Calculated properties

orthorhombic In3PAs2 (Imm2, no. 44) / WC (remark: doubtful: it includes the strain energy of another functional's geometry) / energy relative to the C2 order with 50% unlike pairs: 0.056 meV/atom
hexagonal BiCs3 (P6_3/mmc, no. 194) / PET-MAD-S 1.6 (machine-learned potential) / volume: 53.4 Å³/atom
orthorhombic VOCl (Pmmn, no. 59) / r2SCAN+rVV10 / largest spin moment on one atom: 1.522 μB; vs expt.: ordered moment 1.3 μB (for V, 2 K, neutron powder diffraction)
trigonal PbGe7 (P3m1, no. 156) / PET-OMAD-S (machine-learned potential) / elastic constant C44: 24.45 GPa
h-BN (P6_3/mmc, no. 194), -1.5% biaxial strain in the (0001) plane / HSE06@PBE / calculated band gap: 4.94 eV; vs expt.: unstrained BN (hexagonal (α-BN), P63/mmc): band gap 6.0 eV (approximate)
orthorhombic TiZrPb2O6 (Pmm2, no. 25), +2% biaxial strain in the (010) plane / GGA-PBE / longest distance from Pb to its first shell of neighbours: 2.955 Å / strain normal to the (010) plane: -1.339 %
orthorhombic Zr2FeLiO6 (Amm2, no. 38) / GGA-PBEsol (remark: not the ground state) / net moment: 0.50 μB/atom
YInN2 (I41/amd) / GGA-PBE / energy of formation: -0.70 eV/atom
orthorhombic NdOCl (Cmme, no. 67) / GGA-PBE / largest spin moment on one atom: 2.826 μB
Hf2Ta5C7 (I4/mmm), +2% uniaxial strain along [110] / SevenNet-0 (machine-learned potential) / volume: 11.7 Å³/atom
tetragonal AlNiCoMn (P4mm, no. 99) / SevenNet-l3i5 (machine-learned potential) / shear modulus (Hill average): 50.20 GPa / Young's modulus (Hill average): 137.6 GPa / elastic constant C11: 227.1 GPa / elastic constant C12: 206.6 GPa / elastic constant C13: 132.8 GPa / elastic constant C33: 213.4 GPa
Si2GeSn (R3m) / GGA-PBE / energy of formation: 0.13 eV/atom